Calculated properties

We ran PBE on trigonal Al$_2$CuLi in P-3m1 and found that its density of states N(E) averaged over approximately E$_F$ ± 0.2 eV is 0.283 states/eV per atom and its Fermi velocity averaged over the Fermi surface is 9.261 10⁵ m/s.
Measurements on unstrained Li2ZrTeO6 (R3) find a volume of 10.69 Å³/atom (diffraction). When Li2ZrTeO6 in R3 (-0.8% biaxial strain in the (0001) plane) is calculated with SevenNet-0 (machine-learned potential), the cell volume per atom is 11.1 A^3/atom.
We ran PBE on monoclinic Sn$_2$Cu$_5$Ag in Pm (+2% biaxial strain parallel to (010), zero out-of-plane strain) and found that its calculated E$_{gap}$ is 0.00 eV.
We ran PBEsol on trigonal WTaCN in P3m1 and found that its density is 15.44 g/cm³, its avg. NN distance r$_{NN}$ is 2.186 angstrom, its length of lattice vector a is 2.913 angstrom, its c-axis lattice parameter is 5.718 angstrom and its average W-site bond length (6 nearest neighbors) is 2.169 angstrom.
When TiRu3Al6 in Amm2 (+1% biaxial strain in the (010) plane) is calculated with PBEsol, the density of states N(E) averaged over approximately E$_F$ ± 0.2 eV is 0.427 states/eV per atom, the strain energy is 2.710 meV per atom and the mean in-plane normal stress in the tension-positive convention is 3.008 GPa.
When trigonal Co$_5$Ni$_4$Mn in P3m1 (+3% strain along [1-100], no Poisson relaxation) is calculated with PET-OMat-S (machine-learned potential), the strain energy is 9.019 meV per atom and the uniaxial stress σ (positive in tension) is 8.771 GPa.
We ran SevenNet-l3i5+D3(BJ) (machine-learned potential) on rhombohedral Al$_6$GaN$_7$ in R3m (P = 20 GPa) and found that its cell volume per atom is 9.7 A^3/atom.
We ran rigid-ion Morse (force field) on Cu2O in Pn-3m (-1.5% uniaxial strain along [111]) and found that its lowest optical phonon frequency at Γ (imaginary shown as negative) is -41.86 cm-1.
We ran PBEsol+D3 on hexagonal ordered InSe$_{0.75}$S$_{0.25}$ in P-6m2 (remark: doubtful: it includes the strain energy of another functional's geometry) and found that its configurational energy (P3m1 ordering taken as zero) is 0.035 meV per atom.
We ran r2SCAN on NiAs-type NiTe (+1% biaxial strain parallel to (0001), zero out-of-plane strain) and found that its lowest optical phonon frequency at Γ (imaginary shown as negative) is 83.20 cm-1.
When defect chalcopyrite CdAl2Te4 in I-4 (+1.5% biaxial strain in the (001) plane) is calculated with PET-OMat-S (machine-learned potential), the strain energy is 1.609 meV per atom and the mean in-plane normal stress in the tension-positive convention is 0.486 GPa.
When SrCaRu2O6 in I-42m is calculated with SevenNet-0 (machine-learned potential), the lowest optical phonon frequency at Γ (imaginary shown as negative) is -122.8 cm-1.
We ran PBEsol on rhombohedral GaScO$_3$ in R32 and found that its electron effective mass m* is 0.37 m_e.
When monoclinic MoReS$_2$Se$_2$ in Pm is calculated with PBE+D3(BJ), the average Re-site bond length (6 nearest neighbors) is 2.474 angstrom.
Experiment gives TiMgO3 (R-3) a highest zone-centre phonon of 714 cm⁻¹ (powder, 293 K, Raman spectroscopy). When rhombohedral TiMgO$_3$ in R3m is calculated with rigid-ion Morse (force field) (remark: without LO-TO splitting), the highest optical phonon frequency at Γ is 788 cm-1.
We ran PET-OMAD-S (machine-learned potential) on hexagonal Ru$_3$LaSiSb in P-6m2 (uniaxially strained by -0.8% along [1-100]) and found that its cell volume per atom is 18.0 A^3/atom.
When a 2D sheet of MgSnO$_2$ (-2% in-plane biaxial strain) is calculated with HSE06@PBE, the EA is 2.87 eV.
We ran SevenNet-0 (machine-learned potential) on tetragonal ZrCo$_2$PbO$_6$ in P4/mmm and found that its cell volume per atom is 10.8 A^3/atom.
When trigonal ZnCl$_2$ in P-3m1 is calculated with rev-vdW-DF2, the lowest optical phonon frequency at Γ (imaginary shown as negative) is 124.6 cm-1.
We ran PBEsol on trigonal HgMg$_2$SeTe$_2$ in P3m1 and found that its bulk elastic modulus is 40 GPa.
When InAlN2 in P3m1 (-1% biaxial strain in the (11-20) plane) is calculated with PBEsol (remark: doubtful), the mean clamped-ion dielectric constant is 6.232.
We ran PBEsol on orthorhombic GaLuPAs in Pmm2 (+1.6% biaxial strain parallel to (010), zero out-of-plane strain) and found that its avg. NN distance r$_{NN}$ is 2.513 angstrom, its shortest bond length from Lu to its first coordination sphere is 2.652 angstrom and its longest Lu bond length in the first coordination shell is 2.723 angstrom.
When orthorhombic ReW$_3$ in Immm (uniaxially strained by +1.6% along [010]) is calculated with EAM (force field), the cell volume per atom is 15.2 A^3/atom.
We ran PBE+D3(BJ) on monoclinic Si$_2$GeN$_4$ in P2$_1$/m (uniaxially strained by +1% along [010]) and found that its electron effective mass m* is 0.42 m_e.